Task: estimate the PET-OMat-S (machine-learned potential) result for WMoRuCo₃ (space group R3m, rhombohedral).
Answer: lowest optical-branch frequency at the BZ center (negative for an imaginary mode) -86.96 cm^-1

Task: estimate the GGA-PBEsol result for CaSnCl₆ (space group P312, trigonal).
Answer: lowest optical-branch frequency at the BZ center (negative for an imaginary mode) 61.26 cm^-1, mean clamped-ion dielectric constant 3.432 and orientationally averaged refractive index in the long-wavelength limit 1.853

Task: estimate the r²SCAN result for Ag₂VPO₆ (space group C2/m, monoclinic) (remark: doubtful).
Answer: hole eff. mass (directional harmonic avg.) 4.010 m₀

Q: What does LDA (VWN) give for LiYPo2 (space group R-3m)?
A: The electron band mass is 0.37 m₀.

Q: What does HSE06+D3(BJ) give for ZrS2O6 (space group P-3m1)?
A: The calculated E_gap is 5.1 eV.

Q: What does MACE-MPA-0 (machine-learned potential) give for Sr2ZnAsPO8 (space group R3m) (remark: without LO-TO splitting)?
A: The highest optical phonon frequency at Γ is 1063 cm^-1.

Task: estimate the GGA-PBEsol result for SrCuO₂ (space group P4/mmm, tetragonal) (fixed SrAgO₂ cell).
Answer: Debye temperature from elastic constants 382.0 K

Task: estimate the GGA-PBEsol result for RuPtCuAl₆ (space group P4mm, tetragonal).
Answer: density of states N(E) averaged over approximately E_F ± 0.2 eV 0.393 states/eV per atom

Q: What does AM05 give for Cd2WMoN4 (space group P-6m2)?
A: The density of states N(E) averaged over approximately E_F ± 0.2 eV is 0.121 states/eV per atom.

Q: What does rev-vdW-DF2 give for In₂Ga₄Te₃S₃ (space group Cm, monoclinic)?
A: The ΔH_f is -0.5 eV/atom.

Q: What does GGA-PBEsol give for W₃CrMn₈ (space group P3m1, trigonal)?
A: The density of states N(E) averaged over approximately E_F ± 0.4 eV is 1.303 states/eV per atom.

Task: estimate the GGA-PBEsol result for Rh₄Fe (space group R3̄m, rhombohedral).
Answer: net spin moment 0.5 μB per atom

Q: What does BLYP give for SrVF6 (space group C2/m) (on the lattice of SrMoF6)?
A: The maximum site-projected spin moment is 0.931 μ_B.

Q: What does HSE give for Nb2WSi3C6 (space group P3m1) (-1% uniaxial strain along [1-100])?
A: The calculated E_gap is 0.0 eV.

Task: estimate the r²SCAN result for NaCl (sodium chloride) (space group R3m, rhombohedral) (biaxial ε_∥ = +3%, (112̄0) plane) (remark: doubtful).
Answer: hole eff. mass (directional harmonic avg.) 2.688 m₀

Q: What does PBEsol+SOC give for TaIrCoZn (space group F4̄3m, cubic)?
A: The net spin moment is 0.2 μB per atom.

Q: What does LDA give for BaVNiAs₂ (space group I4̄m2, tetragonal) (two-up, one-down spin sequence)?
A: The density of states N(E) averaged over approximately E_F ± 0.4 eV is 0.628 states/eV per atom, the DOS spin polarization near E_F is 9.98 %, the maximum site-projected spin moment is 0.921 μ_B and the total energy difference ΔE relative to the FM-initialised state is 4.998 meV per V atom.

Task: estimate the r²SCAN result for IrCoCu₂Al₆ (space group P3m1, trigonal) (shear strain of +4.5% between the [0001] and [11̄00] directions).
Answer: mean nearest-neighbor separation 2.433 angstrom, shortest Ir–neighbor distance in the first coordination shell 2.410 angstrom and longest Ir bond length in the first coordination shell 2.866 angstrom

Q: What does LDA give for CrInAl₂ (space group I4/mmm, tetragonal)?
A: The net spin moment is 0.0 μB per atom.

Task: estimate the HSE result for cotunnite hafnia (space group Pnma, orthorhombic).
Answer: E_onset (α = 10 μm⁻¹) 6.614 eV, power reflection coefficient at 589 nm 14.38 %, n(589 nm) 2.222, extinction coefficient at 589 nm 0.000, n(193 nm) 2.855 and extinction coefficient at 193 nm 0.100
As measured, HfO2 (phase not stated) has a refractive index of 1.95 (infrared).

Task: estimate the GGA-PBEsol result for MnRuCoGa (space group R3m, rhombohedral) (remark: doubtful).
Answer: volume 12 Å³/atom

Q: What does TM give for TaV₂N₃ (space group R32, rhombohedral)?
A: The ΔH_f is -1.3 eV/atom.

Q: What does rev-vdW-DF2 give for t-selenium (uniaxial strain ∥ [112̄0]: +4.5%)?
A: The volume is 26 Å³/atom.
In experiments on unstrained Se (P3121), the volume is 27.26 Å³/atom (diffraction).

Q: What does GGA-PBEsol give for Ag2CaSiS4 (space group Pmn21)?
A: The median energy of optical excitations is 5.534 eV.

Task: estimate the GGA-PBEsol result for VSTe (space group P2/m, monoclinic).
Answer: net spin moment 0.2 μB per atom

Q: What does B1WC give for Cs2Ca2PAs (space group P4mm) (on the lattice of Cs2Sr2PAs)?
A: The calculated minimum direct energy gap is 2.240 eV.

Q: What does HSE give for Mg₄CdSnS₆ (space group P2/m, monoclinic)?
A: The mean bond length between the Sn site and its 6 nearest neighbours is 2.826 angstrom.

Q: What does r²SCAN give for Na₂CoF₆ (space group Fm3̄m, cubic)?
A: The net spin moment is 0.6 μB per atom.

Task: estimate the r²SCAN result for Ba₃SnHf₂O₉ (space group P4/mmm, tetragonal) (pressurized to 1.5 GPa) (remark: doubtful: two programs disagree under PBEsol).
Answer: hole eff. mass (directional harmonic avg.) 1.347 m₀

Task: estimate the HSE06+D3 result for C₅H₉NO₃S (space group P1, triclinic).
Answer: electron band mass 2.84 m₀

Task: estimate the rev-vdW-DF2 result for CuNCO (space group Cmcm, orthorhombic) (pressurized to 8 GPa).
Answer: hole eff. mass (directional harmonic avg.) 0.804 m₀, shear modulus (VRH average) 23.23 GPa, Young's modulus (Voigt–Reuss–Hill average) 63.87 GPa and Poisson's ratio (Hill) 0.374

Task: estimate the GGA-PBEsol result for ZrNb₃Si₂ (space group Fmm2, orthorhombic).
Answer: ΔH_f -0.7 eV/atom